Compound & Symmetry & Case & Theory & Result & measured \\
\hline
zinc-blende BN & - & (111) in-plane biaxial strain of -2% & PBEsol & hole mass (harmonic mean over directions) 0.531 m_e; shear modulus (Hill average) 413.2 GPa; Young's modulus (Hill average) 943.9 GPa; energy relative to the unstrained cell 16.53 meV/atom; mean in-plane stress, positive in tension -23.29 GPa & unstrained BN (cubic, F-43m): shear modulus 409 GPa (isotropic average), Young's modulus 900 GPa \\
tetragonal CuRu3 & P4/mmm & - & r²SCAN & resistivity from phonons at 300 K (in the basal plane) 17.37 μΩ cm; resistivity from phonons at 300 K (along c) 35.33 μΩ cm; electron-phonon coupling constant λ 0.883; electrons' mean free path at 300 K 2.704 nm & - \\
tetragonal AsLi2PZn2 & P-4m2 & superlattice, 1/1 stacking & PBEsol & hole mass (harmonic mean over directions) 0.184 m_e; shear modulus (Hill average) 49.14 GPa; Young's modulus (Hill average) 117.8 GPa; Poisson's ratio (Hill average) 0.199; longitudinal speed of sound in a polycrystal 5.504 km/s; transverse speed of sound in a polycrystal 3.375 km/s & - \\
NbRu2Al & Fm-3m & at 9 GPa & r²SCAN & volume 14.2 Å³/atom & NbRu2Al (Fm-3m) at ambient pressure: volume 14.43 Å³/atom (diffraction) \\